Computed values

Calculations on the (010) surface of Pb3SSe2 [C2/c] (19.2 Å film) with SCAN+rVV10 yield a theoretical direct band gap of 0.368 eV.
Calculations on monoclinic I6InY [C2] with MS1 yield a theoretical direct band gap of 2.170 eV.
With mBEEF, we obtain for the (110) surface of KSrRhH6 [F-43m] (5.4 Å film) a theoretical direct band gap of 3.948 eV.
With HISS, we obtain for a sheet of monoclinic ordered HfS1.6Se0.4 [C2/m] (1 layer) a theoretical direct band gap of 2.315 eV.
Calculations on orthorhombic ordered Cd0.8Zn0.2S(010) [Imm2] (10.2 Å film) with HSEsol yield a theoretical direct band gap of 2.564 eV.
With PBE0@PBE, we obtain for a sheet of monoclinic ordered BiSbS0.5Te2.5 [Cm] (2 layers) a theoretical direct band gap of 1.341 eV.
With HSE06 hybrid DFT, we obtain for a (110) slab of orthorhombic BiNbO4 (bismuth niobate) [Cmc21] (7.6 Å film) (remark: doubtful) a theoretical direct band gap of 3.994 eV. In experiments on BiNbO4 (P-1), the optical gap is 3.36 eV (at an unstated temperature, by diffuse reflectance, on a polycrystal).
With HSE06 hybrid DFT, we obtain for tetragonal AgGaMg2S4(100) [I-42m] (14.2 Å film) a theoretical direct band gap of 2.624 eV.
Calculations on tetragonal ordered Sc0.5In0.25Al0.25N(110) [P4mm] (8.9 Å film) with HISS yield a theoretical direct band gap of 2.870 eV.
Calculations on orthorhombic CaF4H2(010) [Fddd] (7.5 Å film) with DFT-LDA yield a theoretical direct band gap of 6.876 eV.
Calculations on tetragonal ClIPb [P4/nmm] with HSE06 hybrid DFT yield a theoretical direct band gap of 3.479 eV.
Calculations on R-niobium pentoxide(010) [C2/m] (3.8 Å film) with r²SCAN+D3(BJ) yield a theoretical direct band gap of 3.412 eV. In the lab, bulk Nb2O5 (orthorhombic, Pbam) shows a band gap of 3.5 eV.
With HISS, we obtain for the (100) surface of Fr2PtH2 [I4/mmm] (8.8 Å film) a theoretical direct band gap of 1.645 eV.
Calculations on tetragonal La2MgO6Si(100) [I4/m] (10.7 Å film) with HSE06 hybrid DFT yield a theoretical direct band gap of 5.312 eV.
With WC, we obtain for the (11-20) surface of MgCd2HgTe4 [R3m] (6.9 Å film) a theoretical direct band gap of 1.633 eV.
With HSE06 hybrid DFT, we obtain for a (100) film of InP (indium phosphide) (about 14 Å thick, with As for the outermost P) a theoretical direct band gap of 1.585 eV.
With HSE06+D3, we obtain for monoclinic Se2Te [C2/m] (remark: doubtful: it relaxed to a cell whose proportions differ from the given one's by over 8%) a theoretical direct band gap of 1.570 eV and a hole effective mass mh* harmonically averaged over directions of 0.282 m₀.
Calculations on monoclinic Hg2MgTe3(010) [Cc] (20.6 Å film) with HSE06 hybrid DFT yield a theoretical direct band gap of 1.344 eV.
Calculations on a (11-20) slab of rhombohedral KLaS2 (potassium lanthanum sulfide) [R-3m] (4.2 Å film) with HSE06 hybrid DFT yield a theoretical direct band gap of 3.827 eV.
With HSE06 hybrid DFT, we obtain for monoclinic ordered Cd0.75Zn0.25S0.75Se0.25(010) [Cm] (10.2 Å film) a theoretical direct band gap of 2.701 eV.
Calculations on orthorhombic Hf2MgO5 [Cmcm] with HSE06@PBE yield a theoretical direct band gap of 6.550 eV.
With HSE06 hybrid DFT, we obtain for rhombohedral ordered ZnS0.2Se0.6Te0.2(11-20) [R3m] (4.0 Å film) a theoretical direct band gap of 3.473 eV.
Calculations on orthorhombic HKPd(100) [Cmcm] (5.4 Å film) with HISS+SOC yield a theoretical direct band gap of 2.111 eV.
With r²SCAN+rVV10, we obtain for triclinic ClIPdSe [P-1] a theoretical direct band gap of 0.982 eV.